rhombohedral In₂Al₂P₃Sb [R3m] was studied in LDA (remark: without LO-TO splitting), where its highest phonon wavenumber at q = 0 (without LO–TO splitting) equals 437 cm-1.
Within PBEsol, hexagonal WVN₂ [P6̄] (remark: without LO-TO splitting) is found to have a highest phonon wavenumber at q = 0 (without LO–TO splitting) of 661 cm-1.
Within SG4, rocksalt PbTe (+3.6% uniaxial strain parallel to [111]) (remark: without LO-TO splitting) is found to have a highest phonon wavenumber at q = 0 (without LO–TO splitting) of 52 cm-1. When unstrained PbTe (rock salt, Fm-3m) is measured, the highest zone-centre phonon is 18 cm⁻¹ (5 K, optical spectroscopy).
trigonal K₂RhO₂F [P3̄m1] was studied in SOGGA11 (remark: without LO-TO splitting), where its highest phonon wavenumber at q = 0 (without LO–TO splitting) equals 462 cm-1.
Within PBEsol, rocksalt YN (+3% uniaxial strain parallel to [001]) (remark: without LO-TO splitting) is found to have a highest phonon wavenumber at q = 0 (without LO–TO splitting) of 226 cm-1.
Within HSE06, orthorhombic Sr₂CuO₃ [Immm] (under biaxial strain of +2% in the (010) plane) (remark: without LO-TO splitting) is found to have a highest phonon wavenumber at q = 0 (without LO–TO splitting) of 555 cm-1.
Within PBEsol, Ge4STe3 [R-3m] (remark: without LO-TO splitting) is found to have a highest phonon wavenumber at q = 0 (without LO–TO splitting) of 203 cm-1.
tetragonal CaPtN [P4/mmm] was studied in optB88-vdW (remark: without LO-TO splitting), where its highest phonon wavenumber at q = 0 (without LO–TO splitting) equals 826 cm-1.
Within r²SCAN, wurtzite-derived BeSiN₂ (under biaxial strain of -1.6% in the (001) plane) (remark: without LO-TO splitting) is found to have a highest phonon wavenumber at q = 0 (without LO–TO splitting) of 981 cm-1.
orthorhombic VMo₂TaS₈ [Pmm2] (shear strain of +3% between the [010] and [100] directions) was studied in rVV10 (remark: without LO-TO splitting), where its highest phonon wavenumber at q = 0 (without LO–TO splitting) equals 404 cm-1.
monoclinic Hf₂TaMoS₄Se₄ [C2/m] was studied in rVV10 (remark: not the ground state; without LO-TO splitting), where its highest phonon wavenumber at q = 0 (without LO–TO splitting) equals 310 cm-1.
Cu2SnTe3 [Imm2] (at 6 GPa) was studied in LDA (remark: without LO-TO splitting), where its highest phonon wavenumber at q = 0 (without LO–TO splitting) equals 254 cm-1.